Computed values

- intermetallic AlCu (R-3m, #166), (11-20) facet, thickness t = 8.2 Å: GGA-PBEsol WF 4.51 eV
- scandium indium selenide (ScInSe₃) (P3m1, #156), 2D form, 2 layers thick: DFT-LDA (remark: doubtful) WF 4.04 eV
- intermetallic MgCuSn (F-43m, #216), (110) facet, thickness t = 8.8 Å: DFT-LDA WF 4.52 eV
- TiPdGe (P-62m), (10-10) surface, 3.8 Å film: GGA-PBE WF 4.41 eV
- Ti, (11-20) film, about 7 Å thick: GGA-PBEsol WF 3.25 eV
- Heusler LiNi₂Sn, (110) facet, thickness t = 6.4 Å: DFT-LDA WF 4.38 eV
- hcp osmium, (11-20) facet, thickness t = 12.4 Å: r²SCAN WF 4.81 eV [measured: Os (P63/mmc): work function 5.93 eV (thermionic)]
- Zr3C2N (P-31m), (10-10) surface, 9.7 Å film: r²SCAN WF 3.34 eV
- WSeTe, In substituting for W in a sheet, 1 in 12: GGA-PBEsol WF 4.56 eV
- vanadium disulfide (P4₂/mnm, #136), (100) facet, thickness t = 11.3 Å: GGA-PBEsol WF 5.73 eV
- pyrite palladium diselenide, (010) facet, thickness t = 9.4 Å: GGA-PBE WF 4.81 eV [measured: PdSe2 (puckered pentagonal layered, Pbca): work function 4.88 eV (film, 20 layers, Kelvin probe force microscopy)]
- 4H-Ag (P63/mmc), (10-10) surface, 9.9 Å film: GGA-PBEsol WF 4.49 eV [measured: Ag (phase not stated): work function 4.26 eV (relatively uncertain value, photoemission)]